Computed values

[r2SCAN] (110)-oriented 3C-AlN surface, 15.5 Å film: CBM depth below vacuum = 2.54 eV; vs lab value: AlN (P63mc): electron affinity 1.9 eV
[PET-OMat-S+D3(BJ) (machine-learned potential)] Cd3Br4Cl2 (P-1): ΔEf = -1.19 eV/atom
[LDA] Pb2ClI3 (P3m1), neutral H interstitial, 36-atom cell, from the pure elements (remark: doubtful: it includes the strain energy of another functional's geometry): defect formation energy = 1.87 eV
[PET-MAD-S 1.6 (machine-learned potential)] Hf3Ti2MoN6 (P-62m): volume = 10.5 A^3/atom
[HSE06@PBE] InAl3As4 (Cm), (010) surface, 8.2 Å film: calculated smallest direct gap = 2.148 eV
[PBE] GeSe2 (I-42d): unit cell dimension a = 6.043 angstrom, c-axis lattice parameter = 9.648 angstrom, volumetric mass density = 4.346 g/cm^3, mean NN distance = 2.402 angstrom, shortest interatomic distance = 2.402 angstrom; vs lab value: a = 5.731, c = 9.691 Å (powder X-ray diffraction); GeSe2 (orthorhombic): density 4.345 g/cm³
[PBEsol] (11-20)-oriented Mg2AsI surface (R3m), 4.4 Å film: mean NN distance = 2.563 angstrom, slab thickness d between the centres of the outermost atoms = 3.037 angstrom, shortest interatomic distance = 2.464 angstrom
[PBE+D3(BJ)] (10-10)-oriented InGaO3 II surface, 11.5 Å film: ionisation energy = 5.87 eV